| Compound | Space group | Case | Method | Remark | Result | observed |
|---|---|---|---|---|---|---|
| KLaSi(CN2)4 | P21212 | - | r²SCAN+rVV10 with the gap of HSE06, with independent particles | - | largest principal value of the long-wavelength refractive index n∞ 2.01; Wemple–DiDomenico oscillator energy 8.0 eV | - |
| WNi3O6 | R-3, rhombohedral | - | r²SCAN+U | - | volumetric mass density 7.04 g/cc; decomposition energy ΔEd (compound minus competing phases) 126 meV per atom | - |
| Mg3SeS2 | C2/c, monoclinic | temperature: 900, bands: hse06, carriers: holes, doping: 19 | perturbation theory (r²SCAN) | - | high-frequency dielectric constant used as input to AMSET 5.2 | - |
| HfSi2O6 | C2/c | - | HSE06 hybrid DFT | without LO-TO splitting | top zone-centre optical mode 1119 1/cm | - |
| Cu3TiS4 | P-43m | - | r²SCAN, with independent particles | - | extinction coefficient k of the film at 365 nm 1.06; real part of the film's complex refractive index at 365 nm 2.83 | - |
| Cu2YSi2 | I4/mmm, tetragonal | - | r2SCAN meta-GGA | - | average volume per atom 15.6 Å³/atom | - |
| Ba5Sb3 | P6_3/mcm, hexagonal | - | r2SCAN meta-GGA | the magnetic order is undecided | maximum on-site magnetic moment 0.06 μB; saturation magnetisation μ_0M_s 0.03 T | - |
| WSeS | P-3m1, trigonal | - | a photodiode's simulation (drift-diffusion, with HSE06's gap and carriers and r²SCAN+rVV10's spectrum) | for evenly absorbed light, since the calculation absorbs none | photodiode 3 dB bandwidth 46.66 GHz; photocurrent density at saturation 22440.2 A/cm² | - |
| RhZn6 | Cmmm | - | r2SCAN meta-GGA | - | energy width of the hyperbolic regime 0.00 eV; CIELAB chroma C*ab 3; CIELAB lightness 75; CIE a* 2; CIELAB b* -2; minimum plasma energy over polarizations 5.00 eV | - |
| half-Heusler ZrNiSn | F-43m | - | r2SCAN meta-GGA | - | average volume per atom 19.1 Å³/atom | volume 18.91 Å³/atom (diffraction) |
| Sr3S5H4 | P-3m1, trigonal | - | HSE06 hybrid DFT | - | theoretical band gap Eg 4.13 eV | - |
| VRh2 | Pnma | - | r2SCAN meta-GGA | - | enthalpy of formation -0.42 eV atom⁻¹ | - |